Computed values

hexagonal SrAu₅ intermetallic (P6/mmm); r²SCAN; volume 21.4 Å3/atom [expt.: volume = 21.10 Å³/atom (diffraction)]
orthorhombic KGe₇As₈P₃ (Pmc2₁); r²SCAN+rVV10; volume 27.6 Å3/atom
tetragonal calcium platinum silicide (CaPt₄Si₄) (I4/m); r²SCAN; volume 17.8 Å3/atom
NaCl-type ThSb; r²SCAN+rVV10; volume 32.0 Å3/atom [expt.: volume = 31.52 Å³/atom (diffraction)]
monoclinic magnesium palladium gold hydride (Mg₃Pd₂AuH₃) (P2/m); r²SCAN; volume 12.2 Å3/atom
trigonal Ba₂CsAsH₂ (P3̄m1); r²SCAN+D3; volume 32.0 Å3/atom
monoclinic MgIn₂Sn₂ intermetallic (C2/m); r²SCAN; volume 25.4 Å3/atom
tetragonal rhodium iridium beryllium boride (RhIrBeB₂) (P4/nmm); HSE; volume 9.7 Å3/atom
triclinic mercury aluminum chloride (HgAlCl₄) (P1̄); r²SCAN+D4; volume 27.2 Å3/atom
TbZnSbTe (P3m1); r²SCAN; volume 29.6 Å3/atom
orthorhombic AcTeSe (Immm); r²SCAN+rVV10; volume 34.1 Å3/atom
trigonal strontium yttrium nitride (Sr₂YN₂) (P3̄m1); r²SCAN+rVV10; volume 22.2 Å3/atom
B2SeS (P3m1); r²SCAN; volume 16.0 Å3/atom
rhombohedral manganese cobalt germanide (Mn₂Co₃Ge) (R3̄m); r²SCAN; volume 12.9 Å3/atom
monoclinic calcium mercury chloride (CaHgCl₄) (P2₁/c); r²SCAN+rVV10; volume 26.8 Å3/atom
tetragonal ZnRaSbP (P4/nmm); r²SCAN+rVV10; volume 27.3 Å3/atom